First-principles data

| formula | symmetry | functional | V(300 K) from r2SCAN with phonon contributions [Å³/atom] | measured |
|---|---|---|---|---|
| CdIn4Sb4S | R3m | r2SCAN+rVV10, at 300 K with vibrations | 33.06 | - |
| TmB₂C₂ | No. 127 | r2SCAN, at 300 K with vibrations | 9.90 | volume = 9.86 Å³/atom (diffraction) |
| CaMn2As2 | P-3m1 | r2SCAN, at 300 K with vibrations | 21.82 | - |
| Zr₂Mo₂C₃ | No. 12 | r2SCAN, at 300 K with vibrations | 13.25 | - |
| HfNF | No. 14 | r2SCAN, at 300 K with vibrations | 12.52 | - |
| Ni₃In | No. 194 | r2SCAN, at 300 K with vibrations | 12.85 | - |
| HfZr₄C₄ | No. 87 | r2SCAN, at 300 K with vibrations | 14.57 | - |
| Fe₄Co₃ | No. 166 | r2SCAN, at 300 K with vibrations | 11.50 | - |
| stannite-type Cu₂HgSnTe₄ | - | r2SCAN, at 300 K with vibrations | 30.59 | - |
| ScInF6 | R-3 | r2SCAN, at 300 K with vibrations | 15.94 | - |
| ZnMnSnO₄ | No. 91 | r2SCAN, at 300 K with vibrations | 12.09 | - |
| Mg₅Pd₆Ag₄Si₁₆ | No. 216 | r2SCAN, at 300 K with vibrations | 16.75 | - |